First-principles data

1. Sc5AlN6 (#47): r2SCAN formation energy per atom -2.01 eV per atom
2. Sc2ZrMg (#25): HSE06 near-Fermi-level density of states (DOS, window half-width ≈ 0.2 eV) 0.944 states/eV per atom, average Fermi velocity 2.481 10⁵ m/s
3. SrPd2Al3 (#191): r2SCAN+rVV10 formation energy per atom -0.70 eV per atom
4. Zr3S2Se4 (R3): HSE06+D3 mean atomic volume 25.1 Å³/atom
5. LaYRh2 (#6): MACE-MPA-0 (machine-learned potential) mean atomic volume 22.8 Å³/atom
6. HfTi2V6Mn3 (Immm): HSEsol near-Fermi-level density of states (DOS, window half-width ≈ 0.4 eV) 0.646 states/eV per atom, energy of mixing ΔE_mix (reference states: TiV2Mn and HfV2Mn, both in space group Immm) 4.145 meV/atom
7. FeRhAl2 (#123): HSE06 total magnetic moment per atom 0.09 μB/atom
8. Mn3Pb (#99): HSE06 bulk modulus B_0 57 GPa
9. PdAl (#198), +0.75% shear strain between [110] and [001]: r2SCAN lowest ω_opt(Γ) (< 0 if imaginary) 131.5 1/cm
10. vanadium disulfide (#166), +1.6% biaxial strain in the (0001) plane, other dimensions held: LDA (VWN) total magnetic moment per atom 0.00 μB/atom
11. TiIr (#65): PBEsol mean atomic volume 14.6 Å³/atom; vs experiment: TiIr (P4/mmm): volume 14.74 Å³/atom (diffraction)
12. Fe2CuAl3 (P4/mmm): LDA near-Fermi-level density of states (DOS, window half-width ≈ 0.2 eV) 0.835 states/eV per atom, spin polarisation near the Fermi level -14.47 %, largest local magnetic moment (spin contribution) 0.116 μB
13. MgBiSbF12 (#1), -1.5% biaxial strain in the (001) plane: r2SCAN+D3(BJ) mean atomic volume 13.0 Å³/atom
14. Hf4AuC2S (P-6m2): WC near-Fermi-level density of states (DOS, window half-width ≈ 0.2 eV) 0.514 states/eV per atom
15. CaPtP (#109): r2SCAN near-Fermi-level density of states (DOS, window half-width ≈ 0.2 eV) 0.317 states/eV per atom, orientationally averaged unscreened plasma frequency 4.108 eV, ab-plane unscreened plasma frequency 4.279 eV, intraband plasma frequency ω_p (E ∥ c) 3.743 eV, ρ_0λ averaged over transport directions 19.04 10⁻¹⁶ Ω m², resistivity–mean free path product in the basal plane 16.79 10⁻¹⁶ Ω m²
16. LiRuGa2 (#225): WC near-Fermi-level density of states (DOS, window half-width ≈ 0.2 eV) 0.420 states/eV per atom, average Fermi velocity 7.084 10⁵ m/s
17. Al4Sb3Se (#25), on the lattice of Sc4Sb3Se: r2SCAN (remark: without LO-TO splitting) ω_max(Γ) 249 1/cm
18. HfZn3Ga3 (#166): WC near-Fermi-level density of states (DOS, window half-width ≈ 0.2 eV) 0.293 states/eV per atom
19. phosphorus (#166), at 4 GPa: LDA (remark: without LO-TO splitting) ω_max(Γ) 555 1/cm; vs experiment: P (orthorhombic A17 black phosphorus, Cmce) at ambient pressure: highest zone-centre phonon 467 cm⁻¹ (Raman)
20. Ba2LaZrO6 (#12), -2.4% uniaxial strain along [010], other dimensions held: PBEsol near-Fermi-level density of states (DOS, window half-width ≈ 0.2 eV) 0.894 states/eV per atom, energy relative to the unstrained structure 4.975 meV/atom, longitudinal stress in uniaxial tension (+) or compression (−) -4.285 GPa
21. Ti3NbPdPt (I4/mmm): TPSS near-Fermi-level density of states (DOS, window half-width ≈ 0.4 eV) 1.189 states/eV per atom
22. LiTlS (#156): N12 bulk modulus B_0 14 GPa
23. CaCuAl6 (#123): PBEsol mean atomic volume 18.6 Å³/atom
24. Sc2InN3 (#164), -1.2% biaxial strain in the (0001) plane: PBEsol on HSE06 bands + spin-orbit coupling spherically averaged electron mobility μ_n (300 K) 228.5 cm²/Vs, average electron mobility in the strained plane at 300 K 242.0 cm²/Vs, μ_e at 300 K (⊥ strained plane) 201.3 cm²/Vs, direction-averaged hole drift mobility at 300 K 264.8 cm²/Vs, average μ_h in the strain plane at 300 K 337.7 cm²/Vs, p-type carrier mobility at 300 K, perpendicular to the plane of applied strain 118.9 cm²/Vs